{"compound": "Mg3Bi2", "space_group": "P-3m1", "system": "on the lattice of Mg3Sb2", "observed": "unstrained Mg3Bi2 (P-3m1): shear modulus = 13.4 GPa (resonant ultrasound spectroscopy), Young's modulus = 36 GPa (by resonant ultrasound spectroscopy)", "method": "PBE", "remark": "doubtful", "shear modulus (Hill average) [GPa]": 17.23, "Young's modulus (Hill average) [GPa]": 46.57, "elastic constant C11 [GPa]": 74.23, "elastic constant C12 [GPa]": 52.31, "elastic constant C13 [GPa]": 32.94, "elastic constant C33 [GPa]": 85.04}
{"compound": "HfTaNb2N4", "space_group": "P2/m", "system": "at 2.5 GPa", "method": "PBE", "density of states within about 0.2 eV of the Fermi level [states/eV per atom]": 0.401}
{"compound": "trigonal intermetallic FeCoPd", "space_group": "#156", "method": "LDA", "density of states within about 0.2 eV of the Fermi level [states/eV per atom]": 1.245, "mean Fermi velocity [10⁵ m/s]": 2.349, "spin polarisation near the Fermi level [%]": -73.48, "largest spin moment on one atom [μB]": 2.743}
{"compound": "SrCaRu2O6", "space_group": "I-42m", "system": "-1.5% uniaxial strain along [110]", "method": "PBEsol", "mean transverse strain [%]": 0.369}
{"compound": "SnSiO3", "space_group": "Pm-3m", "method": "MACE-MPA-0 (machine-learned potential)", "longitudinal speed of sound in a polycrystal [km/s]": 6.575, "transverse speed of sound in a polycrystal [km/s]": 3.183, "elastic Debye temperature [K]": 487.9}
{"compound": "tetragonal intermetallic Fe2Co3Ga", "space_group": "#123", "system": "biaxially strained by -3% in the (100) plane", "method": "PBEsol", "remark": "doubtful", "energy relative to the unstrained cell [meV/atom]": 15.17}
{"compound": "trigonal NbSi2C3", "space_group": "#156", "method": "SCAN", "remark": "doubtful: the average over energy may be far from the value at the Fermi level itself, and can even change the other way", "density of states within about 0.4 eV of the Fermi level [states/eV per atom]": 0.270}
{"compound": "orthorhombic gallium lutetium oxide (GaLuO3)", "space_group": "#44", "method": "PBEsol", "remark": "doubtful", "formation energy [eV per atom]": -2.80}
{"compound": "triclinic NaH2Sb3O9", "space_group": "#2", "method": "SevenNet-l3i5 (machine-learned potential)", "shear modulus (Hill average) [GPa]": 16.54, "Young's modulus (Hill average) [GPa]": 42.09, "Poisson's ratio (Hill average)": 0.273, "longitudinal speed of sound in a polycrystal [km/s]": 3.513, "transverse speed of sound in a polycrystal [km/s]": 1.964, "elastic Debye temperature [K]": 271.4}
{"compound": "AlTaO4", "space_group": "Cmc21", "system": "+2.25% biaxial strain in the (001) plane", "method": "MACE-MPA-0 (machine-learned potential)", "energy relative to the unstrained cell [meV/atom]": 11.04, "mean in-plane stress, positive in tension [GPa]": 6.397}
{"compound": "Li2In3Sn2Pb", "space_group": "Pmmm", "system": "+1.5% biaxial strain in the (001) plane, other dimensions held", "method": "PW91", "density of states at the Fermi level [states/eV per atom]": 0.463, "mean in-plane stress, positive in tension [GPa]": 1.054}
{"compound": "trigonal TaPF", "space_group": "#156", "system": "uniaxial [1-100] strain of +2%", "method": "LDA", "density of states within about 0.2 eV of the Fermi level [states/eV per atom]": 0.685, "mean Fermi velocity [10⁵ m/s]": 3.564, "energy relative to the unstrained cell [meV/atom]": 2.820, "uniaxial stress, positive in tension [GPa]": 2.743}